Computed values

formula & space group & case & functional & remark & result & expt. \\
\hline
monoclinic Pb$_4$HgS$_4$Se & Cm & - & DFT-PBEsol & doubtful & reciprocal of the direction-averaged inverse hole effective mass 0.436 m0 & - \\
Er2V17B3 & R-3m & - & DFT-PBE & - & volume per atom 15 A^3/atom & - \\
hexagonal Na$_2$LiSbO$_4$ & P-6m2 & (0001) biaxial strain, ε = +0.5% & DFT-PBEsol & - & lattice parameter along the a axis 3.620 Å; unit-cell parameter c 9.193 Å; ρ 3.799 g/cc; average nearest-neighbor distance 2.071 Å; shortest bond length from Sb to its first coordination sphere 1.872 Å; largest Sb–ligand distance in the first coordination shell 2.090 Å & - \\
rhombohedral ordered Ga$_{0.5}$Al$_{0.5}$Sb & R3m & (0001) biaxial strain, ε = +1.5% & PBE+D3 & - & volume per atom 30 A^3/atom & - \\
calcite-type VBO3 & R-3c & - & DFT-PBE & - & density of electronic states g(E) within roughly 0.2 eV on either side of the Fermi level 0.393 states/eV per atom; spin polarisation in the vicinity of the Fermi level 100 %; max. atomic spin moment m$_s$ 1.911 μ_B & - \\
rhombohedral Ce$_2$SnPbO$_6$ & R3 & - & DFT-HSE06 & - & calculated energy band gap 2.5 eV & - \\
tetragonal ZnSnO$_2$ & P4mm & - & HSE06@PBE & - & calculated energy band gap 2.2 eV & - \\
Hg6S2Se3Te & P3m1 & -2% biaxial strain in the (0001) plane & DFT-HSE06 & - & calculated energy band gap 0.0 eV & - \\
rhombohedral YSc$_4$N$_5$ & R-3m & - & DFT-PBE & - & volume per atom 12 A^3/atom & - \\
cubic Fe & Fm-3m & - & DFT-r2SCAN & doubtful & density of electronic states g(E) within roughly 0.2 eV on either side of the Fermi level 1.597 states/eV per atom; avg. Fermi velocity v$_F$ 3.784 10⁵ m/s; isotropic shear modulus μ (Hill approximation) 185.5 GPa; E$_{VRH}$ 465.1 GPa; C11 456.2 GPa; C12 243.9 GPa & Fe (Im-3m): shear modulus = 81.6 GPa (293 K, soft); Fe (ferrite, Im-3m): Young's modulus = 206 GPa \\
rutile TiO$_2$ & P4$_2$/mnm & uniaxially strained by -0.8% along [001] & PBE+D3(BJ)-ATM & without LO-TO splitting & highest Γ-point phonon frequency 791 1/cm & unstrained TiO2 (rutile, P42/mnm): highest zone-centre phonon = 826 cm⁻¹ (Raman-active B2g mode) \\
hexagonal Zr$_3$Al$_3$C$_5$ & P6$_3$/mmc & - & DFT-r2SCAN & - & volume per atom 12 A^3/atom & - \\
Ti & P6/mmm & - & DFT-PBE & - & ρ 4.634 g/cc; average nearest-neighbor distance 2.707 Å; lattice parameter along the a axis 4.581 Å; unit-cell parameter c 2.832 Å; d$_{min}$(Ti–any atom) 2.645 Å & a = 4.627, c = 2.83 Å (polycrystal, X-ray diffraction); Ti (P63/mmc): density = 4.5 g/cm³ (wire) \\
rhombohedral IrAgCd$_4$Al$_2$ & R3m & at 15 GPa & DFT-PBE & - & density of electronic states g(E) within roughly 0.2 eV on either side of the Fermi level 0.273 states/eV per atom & - \\
orthorhombic CrO$_3$ & Ama2 & uniaxially strained by +1% along [100] & r2SCAN+D3(BJ) & doubtful & reciprocal of the direction-averaged inverse hole effective mass 2.178 m0 & - \\
hexagonal MoSSe & P6$_3$mc & - & PBE+D3(BJ) & - & volume per atom 18 A^3/atom & - \\